Computed values

Ru2Pt5Ge2Si2 (space group P3m1) / PBEsol / energy of formation -0.3 eV/atom
dititanium nitride (space group Fddd) / PBEsol / lattice constant a 5.806 Å / lattice constant b 5.809 Å / lattice constant c 8.775 Å / density 4.926 g/cm³ / mean distance to the nearest neighbour 2.030 Å / mean distance from N to its 6 nearest neighbours 2.050 Å; vs observed: Ti2N (P42/mnm): density 4.91 g/cm³ (X-ray density)
PbSnSe2 (space group R-3m), Bi atom occupying a Pb lattice site (BiPb), substitution level 1/7 / MACE-MPA-0 (machine-learned potential) / substitution energy 0.5 eV
Hf3ZrS2Se4Te2, sheet / r2SCAN / electron affinity 4.9 eV
AlHfN2F (space group P-6m2), (11-20) surface, 10.0 Å film / optB88-vdW / ionization energy 4.5 eV
platinum(II) sulfide (space group P42/mmc), neutral vacancy on the S sublattice (VS), -0.75% biaxial (001) strain, 32-atom supercell, S-rich conditions / PBEsol / defect formation energy 3.7 eV
Sn3Ge5S3Se5 (space group Pm) / rev-vdW-DF2 / lattice constant a 8.820 Å / lattice constant b 3.922 Å / lattice constant c 11.94 Å / density 5.229 g/cm³ / mean distance to the nearest neighbour 2.583 Å / β of the conventional cell 111.4 °
orthorhombic calcium fluoride, (001) surface, 3.5 Å thin film / PBE / calculated band gap 7.5 eV; vs observed: bulk CaF2 (Fm-3m): band gap 11.8 eV